First-principles data

Task: estimate the r2SCAN result for rutile WO2 (P42/mnm).
Answer: V/N 11.0 A^3/atom
In experiments on WO2 (P21/c), the volume is 11.09 Å³/atom (diffraction).

Q: What does LDA give for Hf5Nb3 (Pm) (at 10 GPa)?
A: The longest Hf–X distance (X = first-shell neighbor) is 3.078 angstrom and the change in cell volume is -6.451 %.

Task: estimate the LDA result for trigonal AuSbAsCl (P3m1) (P = 4 GPa).
Answer: N(E) within ~0.4 eV of EF 0.420 states/eV per atom

Task: estimate the PBEsol result for tetragonal lanthanum ruthenium germanide LaRu2Ge2 (I4/mmm) (+1% biaxial strain parallel to (110)).
Answer: V/N 18.6 A^3/atom

Task: estimate the PET-MAD-S 1.6 (machine-learned potential) result for phoenicochroite (CrPb2O5) (+0.8% [100] uniaxial strain).
Answer: strain energy per atom 0.210 meV atom⁻¹ and stress along the uniaxial loading direction (positive for tension) 0.525 GPa

Q: What does PBEsol give for rhombohedral Li-Dy-Mn-Cd compound LiDy4MnCd2 (R-3m)?
A: The N(E) within ~0.2 eV of EF is 3.975 states/eV per atom, the near-EF spin polarization is -82.91 % and the largest single-site spin moment (m_max) is 4.610 μB.

Task: estimate the LDA (VWN) result for tetragonal barium titanium tin oxide Ba2TiSnO6 (P4/mmm) (+4.5% [110] uniaxial strain).
Answer: directionally averaged hole effective mass (harmonic mean) 1.133 m₀

Task: estimate the PBE+U result for monoclinic KFeSi2O6 (C2/c).
Answer: theoretical gap between occupied and unoccupied bands at the sampled k-points (may overestimate the band gap, reported as 0 below 0.1 eV) 2.88 eV

Q: What does PBEsol give for hexagonal TaSiC2 (P6_3mc) (-1.5% [1-100] uniaxial strain)?
A: The cell length a is 3.158 angstrom, the length of lattice vector c is 11.08 angstrom, the calculated density is 8.013 g/cm³, the average nearest-neighbor distance is 1.945 angstrom, the shortest center-to-vertex distance in the Ta coordination polyhedron is 2.033 angstrom and the longest Ta–X distance (X = first-shell neighbor) is 2.156 angstrom.

Task: estimate the LAK result for Mg3CdZn2O6 (Cm) (+2% biaxial strain in the (001) plane).
Answer: theoretical minimum direct band gap 1.967 eV

Q: What does PBE give for monoclinic Dy3Ni2As2P2 (C2/c) (remark: 4f levels left out)?
A: The theoretical gap between occupied and unoccupied bands at the sampled k-points (may overestimate the band gap, reported as 0 below 0.1 eV) is 0.00 eV.

Q: What does RPBE give for zinc blende Si0.5Ge0.5?
A: The theoretical Eg is 0.77 eV.
As measured, Si0.5Ge0.5 (alloy, amorphous) has an optical gap of 1.45 eV (film, hydrogenated a-Si,Ge:H, about 50 at.% Ge, glow discharge, Tauc plot).

Task: estimate the rev-vdW-DF2 result for orthorhombic BaF2.
Answer: V/N 18.2 A^3/atom
As measured, BaF2 (Fm-3m) has a volume of 19.86 Å³/atom (diffraction).

Q: What does PBEsol give for tetragonal Fe-Co-Cd-Pb compound FeCoCdPb (P4mm)?
A: The theoretical Eg is 0.00 eV.

Task: estimate the PBEsol result for Cu3Sn (P63/mmc).
Answer: calculated density 9.263 g/cm³, average nearest-neighbor distance 2.602 angstrom, cell length a 5.489 angstrom, length of lattice vector c 4.251 angstrom and mean distance d_avg of the 12 nearest atoms from the Cu site 2.688 angstrom
In the lab, Cu3Sn (orthorhombic Cu3Ti type, Pmmn) shows a density of 8.9 g/cm³.

Q: What does PBEsol give for hexagonal Co6ZrSiGe5 (P-6m2) (+1% [1-100] uniaxial strain)?
A: The cell length a is 5.014 angstrom, the length of lattice vector c is 7.642 angstrom, the calculated density is 8.397 g/cm³, the average nearest-neighbor distance is 2.403 angstrom, the shortest center-to-vertex distance in the Zr coordination polyhedron is 2.607 angstrom and the longest Zr–X distance (X = first-shell neighbor) is 3.168 angstrom.

Q: What does RPBE give for BaFe2PbO6 (P4/mmm) (-2.4% biaxial strain in the (001) plane)?
A: The N(E) within ~0.2 eV of EF is 0.259 states/eV per atom, the near-EF spin polarization is -10.08 % and the largest single-site spin moment (m_max) is 2.831 μB.

Q: What does PBEsol give for Fe2GaP (P21) (+4.5% biaxial strain in the (001) plane, other dimensions held)?
A: The average nearest-neighbor distance is 2.267 angstrom, the shortest center-to-vertex distance in the Ga coordination polyhedron is 2.424 angstrom and the longest Ga–X distance (X = first-shell neighbor) is 2.937 angstrom.

Task: estimate the PET-OMat-S (machine-learned potential) result for orthorhombic Ga3AlAsP2Sb (Aem2).
Answer: formation energy -0.34 eV/atom

Task: estimate the PET-OMat-S (machine-learned potential) result for rhombohedral indium palladium bismuth antimonide InPd2BiSb2 (R3m).
Answer: minimum optical phonon frequency ω_min at the Γ point (imaginary modes negative) 40.37 cm-1

Task: estimate the PBE+D3 result for In5Bi3 (I4/mcm).
Answer: theoretical Eg 0.00 eV
As measured, it has a band gap of 0 eV (tetragonal, a metal, no gap).

Q: What does PBE give for tetragonal SiO2 (I-4)?
A: The formation energy is -2.69 eV/atom.
As measured, SiO2 (quartz, P3121) has a formation enthalpy of -217.5 kcal/mol (298 K).

Task: estimate the PBEsol result for GeSiCSn (Pmm2).
Answer: V/N 18.4 A^3/atom

Q: What does r2SCAN give for TaNbO5 (P2/m) (+1.2% biaxial strain in the (001) plane) (remark: doubtful)?
A: The directionally averaged hole effective mass (harmonic mean) is 4.909 m₀.